NaTaN2(11-20) surface (R-3m, rhombohedral), d_slab = 9.3 Å / HSE06@PBE / theoretical min. direct gap: 2.618 eV
scheelite ThGeO4(001) surface, d_slab = 8.6 Å / PBEsol / theoretical min. direct gap: 3.770 eV
Ta3N5 (Cmcm), (001) surface, 15.5 Å film / PBE0@PBE / theoretical min. direct gap: 3.212 eV
Rb2S3 (Cmc21) / HSE06@PBE / theoretical min. direct gap: 2.378 eV
Sr2HfZrO6 (P21/c, monoclinic) / HSE06@PBE / theoretical min. direct gap: 5.802 eV
periclase (MgO), (110) surface, d_slab = 14.9 Å / r2SCAN / theoretical min. direct gap: 2.686 eV; vs expt.: bulk MgO (rock-salt, Fm-3m): band gap 7.8 eV (approximate)
Ge2TeSe (Pmc21, orthorhombic), two-dimensional crystal, layer number N = 1 / PBE0@PBE / theoretical min. direct gap: 1.846 eV
Mg2CdZnO4 (Amm2, orthorhombic) / HSE06@PBE / theoretical min. direct gap: 2.961 eV
Al5P3As2(11-20) surface (R3m, rhombohedral), d_slab = 4.0 Å / HSE06 / theoretical min. direct gap: 2.954 eV
K4NaCl5 (C2/m), (100) surface, 12.8 Å film / HSE06 / theoretical min. direct gap: 4.720 eV
PtS2 (P-3m1), sheet, 2 layers / HSE06 / theoretical min. direct gap: 1.877 eV
orthorhombic SnSe (Pnma, orthorhombic), two-dimensional crystal, 3L / rev-vdW-DF2 / theoretical min. direct gap: 0.944 eV; vs expt.: bulk SnSe (orthorhombic, Pnma): smallest direct gap 1.2 eV (300 K)
SiGe(11-20) surface (R3m, rhombohedral), 9.9 Å film with H-terminated surfaces / HSE06@PBE / theoretical min. direct gap: 1.583 eV
LiMgAs(110) surface (F-43m, cubic), d_slab = 8.8 Å / GLLB-SC / theoretical min. direct gap: 3.306 eV
theta-Al2O3(110) surface (C2/m, monoclinic), d_slab = 5.7 Å / HSE06@PBE / theoretical min. direct gap: 5.717 eV; vs expt.: bulk Al2O3 (α, R-3c): band gap 8.8 eV (300 K)
La2GeBr2 (R-3m, rhombohedral), two-dimensional crystal, 3L / PBE0@PBE / theoretical min. direct gap: 1.483 eV
In2NAs(100) surface (Pmn21, orthorhombic), d_slab = 3.9 Å / HSE06 / theoretical min. direct gap: 2.444 eV
Li3PSe4(100) surface (I-42m, tetragonal), d_slab = 14.9 Å / TPSS / theoretical min. direct gap: 1.562 eV
Sn2SSe(100) surface (Pmn21, orthorhombic), d_slab = 4.1 Å / HSE06@PBE / theoretical min. direct gap: 1.565 eV
InS (P-6m2, hexagonal), two-dimensional crystal, 4L / PBE0@PBE / theoretical min. direct gap: 2.375 eV; vs expt.: bulk InS (Pnnm): smallest direct gap 2.44 eV (single crystal, 300 K, optical measurements)
SnGe2(11-20) surface (P3m1, trigonal), 8.6 Å film with H-terminated surfaces / PBE / theoretical min. direct gap: 0.651 eV
HP3-SiS2(110) surface, d_slab = 11.4 Å / PBE+D3 / theoretical min. direct gap: 2.451 eV
Sn2Pt2S3Se5 (Pm) / LDA / theoretical min. direct gap: 0.905 eV
Al2NP (P-4m2), (100) surface, 12.4 Å film / r2SCAN / theoretical min. direct gap: 1.540 eV
MoSeTe (P-3m1, trigonal), two-dimensional crystal, 4L / HSE06@PBE / theoretical min. direct gap: 1.848 eV
BiPO4(001) surface (Cmcm, orthorhombic), d_slab = 10.8 Å / HSE06@PBE / theoretical min. direct gap: 5.417 eV
pyrite-type ZnS2(001) surface, d_slab = 9.0 Å / HSE06@PBE / theoretical min. direct gap: 2.870 eV
MgHg2Te3 (I-4m2), (100) surface, 9.2 Å film / HSE06@PBE / theoretical min. direct gap: 1.662 eV
LiCuClBr(11-20) surface (P3m1, trigonal), d_slab = 5.8 Å / HSE06 / theoretical min. direct gap: 4.305 eV
alpha-GeSe (Pnma), sheet, 3 layers / HSE06@PBE / theoretical min. direct gap: 1.434 eV; vs expt.: GeSe (Pnma): smallest direct gap 1.52 eV (nanostructure, 4 layers, diffuse reflectance)
CdI2-type MgBr2 / LDA / theoretical min. direct gap: 4.038 eV; vs expt.: band gap 8.2 eV
SnTe (R-3m), sheet, 2 layers / r2SCAN / theoretical min. direct gap: 0.398 eV; vs expt.: SnTe (ferroelectric distorted rock salt, 1 unit cell thick, Fm-3m): band gap 1.5 eV (few layers, film, 0.63 nm, (001) face, 4.7 K, scanning tunneling spectroscopy)